First-principles data

formula & space group & case & method & remark & result & experiment \\
\hline
SrSnO$_{2}$ & Pmmn & - & MACE-MPA-0 (machine-learned potential) & without LO-TO splitting & top optical phonon 637 cm-1 & - \\
InGaSb$_{2}$ & C222 & - & DFT-LDA & doubtful: it includes the strain energy of another functional's geometry & energy of formation 0.01 eV/atom & - \\
AgCuTlInSe$_{4}$ & I$\bar{4}$ & - & WC & - & volume 26.2 Å³/atom & - \\
PtSe$_{2}$I$_{6}$ & P$\bar{1}$ & - & optB86b-vdW & - & energy of formation -0.37 eV/atom & - \\
WGeSi & P4/mmm & - & optB88-vdW & doubtful: it includes the strain energy of another functional's geometry & energy of formation 0.14 eV/atom & - \\
MgPd$_{2}$Zn$_{3}$ & P6/mmm & - & PET-OMat-S (machine-learned potential) & - & bulk modulus 93 GPa & - \\
Ca$_{4}$Cd & I4/m & - & HSE06 hybrid DFT & - & volume 38.0 Å³/atom & - \\
Zn$_{2}$AlBiO$_{6}$ & R3 & -1% equibiaxial strain in (11$\bar{2}$0) & r2SCAN meta-GGA & - & energy relative to the unstrained cell 1.886 meV/atom; mean in-plane stress, positive in tension -2.843 GPa & - \\
GaTaO$_{4}$ & Cmmm & - & HISS & - & calculated band gap 4.55 eV & GaTaO4 (P2/c): band gap = 4.61 eV (powder, diffuse reflectance) \\
MgCu$_{3}$B & P6$_{3}$/mmc & - & optB86b-vdW & - & calculated band gap 0.00 eV & - \\
high-temperature hexagonal BaAl$_{2}$O$_{4}$ & - & sheared by +1.8% between the [1$\bar{1}$00] and [0001] axes & PET-OMAD-S (machine-learned potential) & - & energy relative to the unstrained cell 0.205 meV/atom; shear stress 0.287 GPa & - \\
Zn$_{3}$S$_{2}$Se & Imm2 & - & DFT (PBEsol) & without LO-TO splitting & top optical phonon 325 cm-1 & - \\
NbIr3 & Pm-3m & +3% uniaxial strain along [111], other dimensions held & HSE06 hybrid DFT & - & density of states within about 0.2 eV of the Fermi level 0.247 states/eV per atom; mean Fermi velocity 7.952 10⁵ m/s; energy relative to the unstrained cell 27.93 meV/atom; uniaxial stress, positive in tension 19.58 GPa & - \\
2H-WSe$_{2}$ & - & +0.5% uniaxial deformation along [11$\bar{2}$0] & HSEsol & - & calculated band gap 1.43 eV & unstrained WSe2 (2H, P63/mmc): band gap = 1.2 eV \\
InAlN2 & R3m & +1.5% biaxial strain in the (10-10) plane & HSE06 hybrid DFT & - & calculated smallest direct gap 1.740 eV & Al0.5In0.5N (alloy, wurtzite, P63mc): optical gap = 2.56 eV (film, sputtered on sapphire, degenerate n-type 10^20-10^21 cm-3, Burstein-Moss shifted) \\
Ti$_{6}$InPb & Pm$\bar{3}$ & - & r²SCAN+rVV10 & - & energy of formation -0.15 eV/atom & - \\
CuSn$_{2}$ & Fm$\bar{3}$m & - & rSCAN & doubtful & density of states within about 0.2 eV of the Fermi level 0.474 states/eV per atom; mean Fermi velocity 11.15 10⁵ m/s & - \\
alpha-PtO$_{2}$ & P6$_{3}$mc & -2% equibiaxial strain in (0001) & GW (G0W0 from r²SCAN) & - & calculated smallest direct gap 3.395 eV & - \\
Hf2TaN & Cmmm & - & r2SCAN meta-GGA & - & volume 16.2 Å³/atom & - \\
ZrVW2 & P4/mmm & on the lattice of NbVW2 & HSE12 & - & calculated band gap 0.00 eV & - \\
CaSnTe$_{2}$ & P4/mmm & -1.5% equibiaxial strain in (001) & r²SCAN0 & doubtful & calculated smallest direct gap 1.144 eV & - \\
NaO2Cl & C2/c & - & r2SCAN meta-GGA & - & static permittivity 4.5 & - \\
AlPGeS & P3m1 & - & DFT-LDA & - & calculated smallest direct gap 1.528 eV & - \\
CdGa$_{2}$SiAs$_{4}$ & I$\bar{4}$2m & - & TASK & - & hole mass (harmonic mean over directions) 0.179 m_e & - \\